{"formula": "MnBa2TeO6", "sg": "#225", "case": "under biaxial strain of -1.5% in the (001) plane", "expt.": "unstrained MnBa2TeO6 (Fm-3m): volume = 13.84 Å³/atom (100 K, diffraction)", "xc": "HSE06", "remark": "not the ground state", "atomic volume [Å³ per atom]": 14}
{"formula": "AgZnGaSe3", "sg": "Cm", "xc": "r²SCAN", "atomic volume [Å³ per atom]": 24}
{"formula": "Bi2PdSrO6", "sg": "#146", "xc": "r²SCAN", "total (electronic + ionic) dielectric constant": 50}
{"formula": "Mo2WNb", "sg": "#123", "xc": "GGA-PBEsol", "second-order elastic constant C13 [GPa]": 162.6, "second-order elastic constant C33 [GPa]": 476.0, "second-order elastic constant C44 [GPa]": 100.1, "Drude ħω_p (rms average over x, y and z) [eV]": 7.824, "in-plane Drude plasma frequency [eV]": 7.840, "c-axis Drude plasma frequency [eV]": 7.792}
{"formula": "ordered NbZr0.5Ti0.5N2", "sg": "#156", "case": "at the lattice parameters of Hf2ZrTiN4", "xc": "vdW-DF3-opt2", "computed band-gap energy [eV]": 0.0}
{"formula": "ordered Al0.5Ga0.5SbO4", "sg": "#3", "case": "(001)-plane biaxial strain: +1%, cell clamped out of plane", "xc": "DD-r2SCANH", "computed minimum vertical band gap [eV]": 4.684}
{"formula": "BSi2P", "sg": "#122", "case": "P = 6 GPa", "xc": "HSE06", "lowest optical-branch frequency at the BZ center (negative for an imaginary mode) [1/cm]": 208.9}
{"formula": "Ga2ZnNiLa", "sg": "#119", "xc": "HSE06", "remark": "without LO-TO splitting", "highest Γ-point phonon frequency [1/cm]": 230}
{"formula": "Ba2TlRbBr6", "sg": "#146", "case": "at the lattice parameters of KTlBa2Br6", "xc": "HSE06", "computed minimum vertical band gap [eV]": 5.240}
{"formula": "Ag3CuCl4", "sg": "I-42m", "xc": "PET-OMat-S (machine-learned potential)", "remark": "without LO-TO splitting", "highest Γ-point phonon frequency [1/cm]": 219}
{"formula": "Rb3Al2GaBi3H3", "sg": "R3", "case": "+3% uniaxial strain along [1-100]", "xc": "GGA-PBEsol", "lowest optical-branch frequency at the BZ center (negative for an imaginary mode) [1/cm]": 45.97}
{"formula": "scandium oxybromide", "sg": "#12", "xc": "r2SCAN+D3(BJ)", "frequency of the highest optical mode at Γ in the computed cell [1/cm]": 614.9}
{"formula": "RhNb3", "sg": "#223", "case": "-1% strain applied along the [110] axis", "expt.": "unstrained RhNb3 (A15, Pm-3n): band gap = 0 eV (a metal, no gap)", "xc": "HSE06", "computed band-gap energy [eV]": 0.0}
{"formula": "SnBa2OS3", "sg": "#71", "xc": "MACE-MPA-0 (machine-learned potential)", "Hill-averaged shear modulus GH [GPa]": 22.48, "VRH Young's modulus [GPa]": 58.44, "ν (Hill average)": 0.300, "longitudinal sound velocity vl (polycrystalline) [km s⁻¹]": 4.041, "vt (polycrystal) [km s⁻¹]": 2.160, "Debye temperature from elastic constants [K]": 246.0}
{"formula": "SrFe2S4", "sg": "I4/m", "xc": "HSE03", "lowest optical-branch frequency at the BZ center (negative for an imaginary mode) [1/cm]": -64.82}
{"formula": "AuLaS2", "sg": "#166", "xc": "SCAN", "remark": "doubtful: it includes the strain energy of another functional's geometry", "E_f [eV/atom]": -1.5}
{"formula": "AgCuLa2Ge2", "sg": "#187", "xc": "vdW-DF-cx", "average DOS within approximately ±0.2 eV of the Fermi level [states/eV per atom]": 0.348}
{"formula": "InNbO4", "sg": "Pnc2", "case": "+2.4% biaxial strain in the (001) plane, other dimensions held", "xc": "r²SCAN", "strain energy [meV/atom]": 17.45, "half-trace of the in-plane stress tensor (compression negative) [GPa]": 9.087}
{"formula": "NiGeO3", "sg": "#161", "xc": "PBEsol+DMFT", "remark": "not the ground state", "maximum dynamically screened moment of a d shell in the paramagnetic state [μ_B]": 1.874, "largest unscreened (instantaneous) d-shell local moment [μ_B]": 1.909}
{"formula": "Ta2Nb2CN", "sg": "P3m1", "case": "+2% biaxial strain in the (11-20) plane", "xc": "GGA-PBEsol", "average DOS within approximately ±0.2 eV of the Fermi level [states/eV per atom]": 0.386, "strain energy [meV/atom]": 16.59, "half-trace of the in-plane stress tensor (compression negative) [GPa]": 9.610}
{"formula": "ordered In0.5Ga0.5Sb0.75As0.25", "sg": "#5", "xc": "r²SCAN", "E_f [eV/atom]": -0.3}
{"formula": "NiCuYB2C", "sg": "#119", "xc": "SevenNet-l3i5 (machine-learned potential)", "E_f [eV/atom]": -0.4}
{"formula": "ordered Sc0.4In0.2Al0.4N", "sg": "#160", "xc": "r²SCAN", "remark": "doubtful: two programs disagree under PBEsol", "signed birefringence (nε − nω)": -0.038}
{"formula": "TiSi2-type Al2Ru", "case": "-1.5% strain applied along the [010] axis", "expt.": "unstrained Al2Ru (Fddd): band gap = 0.3 eV (polycrystal, 95% dense, Arrhenius fit of resistivity above 500 K)", "xc": "evGW0@r2SCAN", "computed band-gap energy [eV]": 1.1}
{"formula": "GaZn2AgBa", "sg": "#44", "xc": "HSEsol+SOC", "computed band-gap energy [eV]": 0.0}
{"formula": "In5N3As2", "sg": "C2", "xc": "r2SCAN+SOC", "atomic volume [Å³ per atom]": 20}
{"formula": "B4PAsSb2", "sg": "#25", "case": "P = 3 GPa", "xc": "B1WC", "computed band-gap energy [eV]": 1.0}
{"formula": "Sn2In2Ca", "sg": "#164", "xc": "optB88-vdW", "average DOS within approximately ±0.2 eV of the Fermi level [states/eV per atom]": 0.290}
{"formula": "CaIn2P2", "sg": "R-3m", "xc": "PET-OMat-S (machine-learned potential)", "remark": "without LO-TO splitting", "highest Γ-point phonon frequency [1/cm]": 277}
{"formula": "Ru2LiB2", "sg": "#127", "xc": "MACE-MPA-0 (machine-learned potential)", "second-order elastic constant C44 [GPa]": 150.3, "ν (Hill average)": 0.277, "longitudinal sound velocity vl (polycrystalline) [km s⁻¹]": 7.769, "vt (polycrystal) [km s⁻¹]": 4.317, "Debye temperature from elastic constants [K]": 677.9}
{"formula": "Bi2SrO4", "sg": "#12", "case": "under biaxial strain of -0.75% in the (100) plane", "xc": "PBE0+SOC", "computed minimum vertical band gap [eV]": 4.385}
{"formula": "Sn2AuNi5", "sg": "#38", "xc": "GGA-PBEsol", "atomic volume [Å³ per atom]": 13}